Calculated properties

Formula	Space group	Case	measured	Method	Remark	Result
NbMoAl6	P4/mmm	-	-	r2SCAN+rVV10	-	mean atomic volume 15.2 A^3/atom
C2H2N6O4	P21/c	at 2 GPa	-	PBEsol+D3(BJ)	-	theoretical electronic band gap 2.96 eV
WMo2Se6	P-6m2	-	-	r2SCAN+D3(BJ)	-	electron band mass 0.59 mₑ
Mg2CuGaSe4	I-4	at 6 GPa	-	MACE-MPA-0+D3(BJ) (machine-learned potential)	-	mean atomic volume 21.8 A^3/atom
VNi	Pm-3m	-	-	rev-vdW-DF2	doubtful: the cell is unstable against strain in DFT	elastic constant C11 147.9 GPa; elastic constant C12 213.8 GPa; elastic constant C44 75.23 GPa
BeCd3Zn6S10	Pm	-	-	revPBE0	-	theoretical E_g (direct) 3.524 eV
AgInTeSe	C2	-	-	MACE-MPA-0 (machine-learned potential)	-	mean atomic volume 32.0 A^3/atom
Ga2BN3	Imm2	at 10 GPa	-	r2SCAN meta-GGA	-	lowest q = 0 optical phonon frequency ν_opt (minus sign if imaginary) 177.6 cm-1
Mg2CdAs2O8	P-1	on the lattice of Mg2CuAs2O8	-	r2SCAN meta-GGA	-	theoretical E_g (direct) 3.463 eV
NbW3SSe7	P3m1	at 4.5 GPa	-	rev-vdW-DF2	-	N(E) within ~0.4 eV of E_F 0.238 states/eV per atom
TaMo2W3Al2	C2	-0.5% biaxial strain in the (001) plane	-	DFT (PBEsol)	-	N(E) within ~0.2 eV of E_F 0.298 states/eV per atom; strain energy 1.415 meV atom⁻¹; avg. in-plane stress (+ = tension) -2.769 GPa
C50H60N4S2	P-1	-	volume 9.71 Å³/atom (293 K, diffraction)	r2SCAN+D3(BJ)	-	mean atomic volume 9.0 A^3/atom
epsilon-Bi2O3	Pccn	-1% uniaxial strain along [100]	unstrained Bi2O3 (phase not stated): band gap 2.8 eV (300 K, direct)	evGW0@PBEsol	-	theoretical electronic band gap 3.20 eV
Mo3Pt5	Pmm2	-	-	DFT (PBEsol)	-	mean atomic volume 15.0 A^3/atom
RuTaO4	P2/c	-	-	DFT (PBEsol)	-	formation enthalpy -1.96 eV atom⁻¹
MoCoGe	Pnma	-	-	r2SCAN meta-GGA	-	N(E) within ~0.4 eV of E_F 0.833 states/eV per atom
SrFe2O6	P63/mcm	-	-	r2SCAN meta-GGA	not the ground state	electron band mass 2.36 mₑ
ordered Hg0.25Mg0.75S0.875Se0.125	P3m1	on the lattice of Hg2Cd6S7Se	-	DFT (PBEsol)	-	electron band mass 0.17 mₑ
ZnNiO2	Pmmm	-	-	CAM-B3LYP	-	magnetic moment per atom 0.00 Bohr magnetons per atom
Mo5Ni6Al	Immm	on the lattice of Fe5Ni6Al	-	HSE03	-	N(E) within ~0.4 eV of E_F 0.630 states/eV per atom
Pt (platinum)	R-3m	+1% biaxial strain in the (0001) plane	unstrained Pt (Fm-3m): band gap 0 eV (a metal, no gap)	HSE06 hybrid DFT	-	theoretical electronic band gap 0.00 eV
Mo3Ru2Cu3	R32	-	-	MS1	-	formation enthalpy 0.26 eV atom⁻¹
NiAgSn6	P-3	-	-	MVS	-	N(E) within ~0.4 eV of E_F 0.386 states/eV per atom
Ti2GaC	R3m	+2% uniaxial strain along [1-100]	-	r2SCAN meta-GGA	-	lattice parameter along the a axis 3.102 Å; c-axis length 20.12 Å; mass density 5.335 g cm⁻³; average nearest-neighbor distance ⟨d_NN⟩ 2.285 Å; shortest Ti–neighbor distance in the first coordination shell 2.092 Å; d_max from Ti to its first coordination shell 2.146 Å